Within SevenNet-0+D3(BJ) (machine-learned potential), In₂GeSiO₇ (Cm) is found to have a V/N of 12.7 Å3/atom. Within PBE, In₃AlN₄ (Cm) is found to have a V/N of 14.5 Å3/atom. Within PBEsol, ScAl2N3 (Cmc21) is found to have a V/N of 11.5 Å3/atom. Within PBEsol, zircon-type BNbO₄ is found to have a V/N of 8.8 Å3/atom. Experimentally, it has a volume of 8.81 Å³/atom (diffraction). HfFeGe (P-62m) was studied in PBE, where its V/N equals 15.3 Å3/atom. Within PET-OMat-S+D3(BJ) (machine-learned potential), AlIn₂GaAsP₃ (Cm) is found to have a V/N of 23.4 Å3/atom. AlNbN₂Br₂ (Pm) was studied in vdW-DF-cx, where its V/N equals 17.4 Å3/atom. Within PET-OMAD-S+D3(BJ) (machine-learned potential), Bi2Sb2S3Te3 (Cm) is found to have a V/N of 26.9 Å3/atom. Within MEAM (force field), PtCu₅ (C2/m) is found to have a V/N of 12.5 Å3/atom. Within rigid-ion Morse (force field), GeO2 (Pa-3) is found to have a V/N of 8.9 Å3/atom. Measurements on GeO2 (P42/mnm) find a volume of 9.20 Å³/atom (diffraction). Within WC, zinc blende GaSb is found to have a V/N of 28.5 Å3/atom. Tl₃Ga₃Se₅Te (Cm) was studied in PBE+D4, where its V/N equals 28.5 Å3/atom. Within EAM (force field), bcc Fe (Im3̄m) is found to have a V/N of 11.6 Å3/atom. When it is measured, the volume is 11.73 Å³/atom (diffraction). Within PBEsol, In₄P₃As (Amm2) is found to have a V/N of 25.9 Å3/atom. Within MACE-MPA-0+D3(BJ) (machine-learned potential), Sb₂Se₃ (Pnma) is found to have a V/N of 27.4 Å3/atom. In experiments on it, the volume is 27.09 Å³/atom (diffraction). Ag2CuAl2 (C2/m) was studied in PET-OMat-S (machine-learned potential), where its V/N equals 15.6 Å3/atom.